Simulation summary

When F7Fe5O3 [P1, No. 1] is calculated with r²SCAN+U, the cell volume per atom is 11.5 Å^3/atom. When Al12GaMg16 [Cm, No. 8] is calculated with r2SCAN meta-GGA, the cell volume per atom is 19.5 Å^3/atom. Experimentally, Ca5Si3 (I4/mcm) has a volume of 27.13 Å³/atom (diffraction). When Ca5Si3 [I4/mcm, No. 140] is calculated with r2SCAN meta-GGA, the cell volume per atom is 26.9 Å^3/atom. When Ti3Al7 [C2/m] is calculated with r2SCAN meta-GGA, the cell volume per atom is 15.7 Å^3/atom. When GeY2Zn3 [Pmm2, No. 25] is calculated with r2SCAN meta-GGA, the cell volume per atom is 20.3 Å^3/atom. Measurements on S (Fddd) find a volume of 25.76 Å³/atom (298 K, diffraction). We ran r²SCAN+rVV10 on S [C2, No. 5] and found that its cell volume per atom is 25.2 Å^3/atom. When Bi2Se6Tl2U [C2/m, No. 12] is calculated with r²SCAN+rVV10, the cell volume per atom is 31.6 Å^3/atom. When SnTeY [P4/nmm, No. 129] is calculated with r²SCAN+rVV10, the cell volume per atom is 27.9 Å^3/atom. When Cu2Sn2Sr [P4/nmm, No. 129] is calculated with r2SCAN meta-GGA, the cell volume per atom is 22.1 Å^3/atom. We ran r2SCAN meta-GGA on Mo14NbW [P4/mmm, No. 123] and found that its cell volume per atom is 15.8 Å^3/atom. When F2H3MnO8P2Rb2 [P21, No. 4] is calculated with r²SCAN+U, the cell volume per atom is 12.6 Å^3/atom. We ran r2SCAN meta-GGA on As2InPd7Sb2 [I4/mmm, No. 139] and found that its cell volume per atom is 19.4 Å^3/atom. We ran r2SCAN meta-GGA on Au2In3Sn [R3m, No. 160] and found that its cell volume per atom is 24.1 Å^3/atom. When NaCu(SO4)F [C2/c] is calculated with r²SCAN+U, the cell volume per atom is 11.6 Å^3/atom. We ran r2SCAN meta-GGA on Ag6Ba5 [Cmmm, No. 65] and found that its cell volume per atom is 34.9 Å^3/atom. We ran r2SCAN meta-GGA on CoMg3Y [P21/m, No. 11] and found that its cell volume per atom is 21.4 Å^3/atom. When LaP3Sc2 [P-3m1, No. 164] is calculated with r2SCAN meta-GGA, the cell volume per atom is 21.6 Å^3/atom. When C8H11N9O5 [P21/m, No. 11] is calculated with r²SCAN+rVV10, the cell volume per atom is 9.7 Å^3/atom. When YbTc2O8 [P-3m1] is calculated with r²SCAN+rVV10, the cell volume per atom is 14.8 Å^3/atom. When NbO4Rh [Cmmm, No. 65] is calculated with r2SCAN meta-GGA, the cell volume per atom is 11.1 Å^3/atom. In experiments on ClFO7Pb2Se2Ti (P21), the volume is 15.90 Å³/atom (293 K, diffraction). We ran r2SCAN meta-GGA on ClFO7Pb2Se2Ti [P21, No. 4] and found that its cell volume per atom is 16.1 Å^3/atom. We ran r2SCAN meta-GGA on Ca2Cs2O9Si3 [Pc, No. 7] and found that its cell volume per atom is 16.7 Å^3/atom. When TlAgHgCl5 [C2/c] is calculated with r²SCAN+rVV10, the cell volume per atom is 27.9 Å^3/atom. When CrHfRh14 [P4/mmm, No. 123] is calculated with r2SCAN meta-GGA, the cell volume per atom is 14.1 Å^3/atom. In the lab, LuCuS2 (Pnma) shows a volume of 20.06 Å³/atom (diffraction). We ran r2SCAN meta-GGA on LuCuS2 [Pnma] and found that its cell volume per atom is 19.7 Å^3/atom. When BiIn5Mg6 [Immm, No. 71] is calculated with r2SCAN meta-GGA, the cell volume per atom is 23.5 Å^3/atom. When LuOs2Si2 [I4/mmm, No. 139] is calculated with r2SCAN meta-GGA, the cell volume per atom is 16.3 Å^3/atom. When CaO10S6Sb10 (C2/c) is measured, the volume is 19.86 Å³/atom (diffraction). When sarabauite CaO10S6Sb10 is calculated with r2SCAN meta-GGA, the cell volume per atom is 20.7 Å^3/atom. We ran r²SCAN+rVV10 on Cl6Cs2CuLa [Fm-3m, No. 225] and found that its cell volume per atom is 29.4 Å^3/atom. We ran r²SCAN+rVV10 on Sm2Te3 [Pnma] and found that its cell volume per atom is 31.4 Å^3/atom. When C4H4BrKN2O3 (P21/c) is measured, the volume is 12.91 Å³/atom (298 K, diffraction). We ran r²SCAN+rVV10 on C4H4BrKN2O3 [P21/c, No. 14] and found that its cell volume per atom is 12.3 Å^3/atom. When Ba2Cl17PZr6 [I4/m, No. 87] is calculated with r²SCAN+rVV10, the cell volume per atom is 25.2 Å^3/atom.